When orthorhombic ordered Ga0.75Al0.25P [No. 38] (pressure: 1.5 GPa) is calculated with PBEsol+D3, the calculated min. direct gap is 1.466 eV. We ran LDA on cubic SnTe2 (tin ditelluride) [No. 227] (+1.5% biaxial strain parallel to (001)) and found that its density of states within about 0.4 eV of the Fermi energy is 0.642 states/eV per atom and its average of the two in-plane principal stresses (tension taken as positive) is 0.431 GPa. We ran r2SCAN on Na3LiNb4O12 [C2] (-1.5% biaxial strain in the (001) plane) and found that its unit cell dimension a is 5.472 Å, its lattice constant b is 8.884 Å, its cell parameter along the c axis is 10.82 Å, its crystallographic density D_x is 4.039 g cm⁻³, its average nearest-neighbor distance ⟨d_NN⟩ is 1.966 Å and its distance from oxygen to the closest atom in its first coordination shell is 1.871 Å. When orthorhombic RuTiO4 [No. 65] (+3% biaxial strain parallel to (100)) is calculated with PBE, the density of states within about 0.2 eV of the Fermi energy is 0.635 states/eV per atom, the degree of spin polarisation around E_F is -49.00 %, the largest single-site spin moment (m_max) is 0.877 Bohr magnetons, the E_strained − E_unstrained is 30.99 meV/atom and the average of the two in-plane principal stresses (tension taken as positive) is 14.18 GPa. We ran PBE on rhombohedral AgNiCu2 [No. 160] and found that its density of states within about 0.2 eV of the Fermi energy is 0.537 states/eV per atom and its avg. Fermi velocity v_F is 5.380 10⁵ m/s. We ran r2SCAN on Mg3TlNiO6 [R-3c] and found that its largest single-site spin moment (m_max) is 1.020 Bohr magnetons. When B2 ZnAu is calculated with rVV10, the compression modulus is 111 GPa. When it is measured, the bulk modulus is 131.5 GPa (single crystal, from measured elastic constants). When TiCrCSi [R3m] (-1.5% uniaxial strain along [0001]) is calculated with PBEsol, the cell volume per atom is 11.5 Å3/atom. We ran r2SCAN on spinel cadmium gallate and found that its unit cell dimension a is 8.640 Å, its crystallographic density D_x is 6.505 g cm⁻³ and its average nearest-neighbor distance ⟨d_NN⟩ is 2.033 Å. Experiment gives CdGa2O4 (Fd-3m) a = 8.57 Å (spinel) and a density of 6.62 g/cm³ (spinel, X-ray density). We ran PBE+D3(BJ) on Mo2SeTe3 [P3m1] (-0.75% biaxial strain in the (0001) plane) and found that its electron band mass is 0.45 m₀. When hexagonal Zn2Co3O8 [No. 186] (-0.5% biaxial strain parallel to (0001)) is calculated with PBEsol (remark: doubtful: the gap is so narrow that the bands may be crossed or inverted), the calculated energy band gap is 0.08 eV. When tetragonal Pd2NCl [No. 115] is calculated with LDA (remark: without LO-TO splitting), the highest optical phonon frequency at Γ is 741 cm-1. We ran LDA on YCo4Al8 [I4/mmm] (remark: doubtful) and found that its density of states within about 0.4 eV of the Fermi energy is 0.669 states/eV per atom. When tetragonal CaSrPI [No. 123] is calculated with PET-MAD-S 1.6 (machine-learned potential), the compression modulus is 41 GPa. When tetragonal Cd2RbAsSe [No. 119] is calculated with r2SCAN, the formation energy per atom is -0.57 eV per atom. When tetragonal Sn2BiNaO6 [No. 123] is calculated with SevenNet-0+D3(BJ) (machine-learned potential), the cell volume per atom is 13.3 Å3/atom. We ran PET-MAD-S 1.6 (machine-learned potential) on orthorhombic Al3Ga3P5As [No. 25] and found that its compression modulus is 76 GPa. We ran GLLB-SC on a freestanding sheet of ordered W0.5Mo0.5Se2 (+1.5% in-plane uniaxial strain perpendicular to the shortest lattice vector, other dimensions fixed) and found that its calculated min. direct gap is 2.063 eV. We ran Stillinger-Weber (force field) on monoclinic Zn8Cd2S8TeSe [No. 6] (+0.75% uniaxial deformation along [100]) and found that its cell volume per atom is 22.0 Å3/atom. We ran GW (G0W0@PBE) on cubic barium stannate (ε = +1% along [111], all other strain components zero) and found that its calculated energy band gap is 1.97 eV. In the lab, unstrained BaSnO3 (perovskite, Pm-3m) shows a band gap of 3.1 eV. We ran optB88-vdW on cubic AlMn3Ir4 [No. 229] and found that its density of states within about 0.2 eV of the Fermi energy is 0.684 states/eV per atom, its degree of spin polarisation around E_F is 90.21 % and its largest single-site spin moment (m_max) is 3.364 Bohr magnetons. When orthorhombic AlIn4P2Sb3 [No. 44] (+1% biaxial strain parallel to (001)) is calculated with r2SCAN, the calculated min. direct gap is 0.348 eV. We ran PBEsol on CoNi3Ge4 [Pm] and found that its distance from nickel to the closest atom in its first coordination shell is 2.310 Å and its longest Ni–X distance (X = first-shell neighbor) is 2.785 Å. We ran GFN1-xTB (tight binding) on trigonal ordered MoS1.75Se0.25 [No. 156] (remark: doubtful: it relaxed to a cell whose proportions differ from the given one's by over 8%) and found that its cell volume per atom is 18.2 Å3/atom.